First-principles data

DFT (PBEsol) gives Te in P3$_{1}$21 (+2.4% [0001] uniaxial strain) (remark: doubtful: it relaxed to a cell whose proportions differ from the given one's by over 8%) a V/N of 31.8 Å3/atom. As measured, unstrained Te (P3221) has a volume of 33.77 Å³/atom (diffraction).